First-principles data

Rb2Cu2STe [Amm2] by PBE0 => theoretical minimum vertical band gap 3.292 eV
Nb2GaAl3 [R-3m] by HSE03 => elastic tensor component C44 92.19 GPa, Poisson's ratio (Hill) 0.244, polycrystalline longitudinal elastic wave velocity vl 6.772 km/s, transverse wave speed cT in a polycrystalline solid 3.943 km/s, θD^el 521.4 K
Mg6SSeTe4 [P3m1] by r²SCAN => electron effective mass m* 0.28 m_0
PtCo4Ni3 [Pmm2, orthorhombic], +1% biaxial strain in the (010) plane by HISS (remark: doubtful: the cells may be in different spin or electronic states, so their differences needn't come from the stated change) => total magnetic moment per atom 1.4 μ_B/atom
Ca3ScNSb2 [Immm, orthorhombic] by HSE06 => theoretical bandgap 0.5 eV
Mg2GdAg [I4/mmm, tetragonal] by PBEsol+U => atomic volume 21 Å³/atom
Ni3Sb [P6_3/mmc, hexagonal], at 20 GPa by MS1 => D(E) averaged from about 0.2 eV below to about 0.2 eV above EF 0.641 states/eV per atom
Mg3PbZn2S6 [P1, triclinic] by PBEsol => crystal density 3.809 g/cm^3, mean NN distance 2.394 Å, a 3.847 Å, cell parameter along the b axis 7.629 Å, unit-cell parameter c 9.516 Å, average Pb-site bond length (4 nearest neighbors) 2.811 Å
Sc3Hf2N4 [R-3m, rhombohedral] by optB88-vdW => D(E) averaged from about 0.2 eV below to about 0.2 eV above EF 0.333 states/eV per atom
γ-Ni2SiO4, +3% biaxial strain in the (001) plane by HSE06 => maximum local spin moment 1.722 μB; vs lab value: unstrained Ni2SiO4 (Pnma): ordered moment 2.03 μB (for Ni, 2 K, neutron powder diffraction)
C22H14N2 [P2_1/c, monoclinic] by r2SCAN+D3(BJ) => wavenumber of the lowest-lying optical phonon at the Brillouin zone centre (negative if imaginary) 38.50 cm^-1
Nb3Ir [Pm-3n, cubic] by r²SCAN => bulk modulus B0 235 GPa
Pd3ZnO6 [Cmmm], -1.5% uniaxial strain along [010] by r²SCAN => atomic volume 11 Å³/atom
Re3Ru [Imm2, orthorhombic], -3.6% uniaxial strain along [001], other dimensions held by PET-OMat-S (machine-learned potential) => strain energy per atom 34.64 meV per atom, applied uniaxial stress (σ > 0 for tension) -21.64 GPa
CrSeBr [C2/m, monoclinic], on the lattice of CrTeBr by HLE17 => total magnetic moment per atom 1.0 μ_B/atom
Ag3TlZrS4 [P-43m, cubic] by HSE06 => formation enthalpy -0.7 eV atom⁻¹
AlGeTe3 [P-31m] by r²SCAN => mh* (harmonic average over directions) 0.324 m_0
NbCo3Ge2 [P4/mmm] by PBEsol => total magnetic moment per atom 0.2 μ_B/atom
Ga5Al2As4Bi3 [R3m] by PBEsol => formation enthalpy -0.1 eV atom⁻¹
Zr2FeIr [P4/mmm, tetragonal] by MACE-MPA-0 (machine-learned potential) => elastic tensor component C44 54.25 GPa, Poisson's ratio (Hill) 0.349, polycrystalline longitudinal elastic wave velocity vl 4.547 km/s, transverse wave speed cT in a polycrystalline solid 2.188 km/s, θD^el 283.1 K
Ta7Co [Pm-3, cubic] by PET-OMAD-S (machine-learned potential) => atomic volume 17 Å³/atom
CdHfF6 [P4/mmm, tetragonal] by PBEsol => atomic volume 20 Å³/atom
CaPt2As [I-42d, tetragonal] by r²SCAN => atomic volume 25 Å³/atom
Hf2Ti2PdCu [Cmmm, orthorhombic] by r²SCAN => atomic volume 17 Å³/atom
VCo4Ga3 [Cmmm], Cmmm order with 42% unlike pairs by PET-OMat-S (machine-learned potential) => atomic volume 12 Å³/atom
ZrMn2Pd9 [P4/mmm, tetragonal], +1.2% uniaxial strain along [100] by PBEsol => unit-cell parameter c 11.57 Å, crystal density 10.83 g/cm^3, mean NN distance 2.722 Å, minimum first-shell distance around Pd 2.689 Å, maximum first-shell bond length around palladium 2.801 Å, mean lateral strain ε_lat -0.450 %
Ti2TaSn [P4_2/mmc, tetragonal] by r2SCAN+SOC => D(E) averaged from about 0.2 eV below to about 0.2 eV above EF 1.512 states/eV per atom
CdMnSe2 [Cm, monoclinic] by r²SCAN => maximum local spin moment 4.386 μB
SrB2PtO6 [R-3, rhombohedral] by r²SCAN => a 4.872 Å, unit-cell parameter c 16.91 Å, crystal density 5.738 g/cm^3, mean NN distance 1.556 Å
Sc2O3 [Pbca, orthorhombic] by r²SCAN => electron effective mass m* 2.55 m_0
Rb2CoF6 [Fm-3m, cubic] by r²SCAN => theoretical bandgap 0.9 eV
MgSiO3 [P21/c], +2% biaxial strain in the (100) plane by optB86b-vdW => electron effective mass m* 0.44 m_0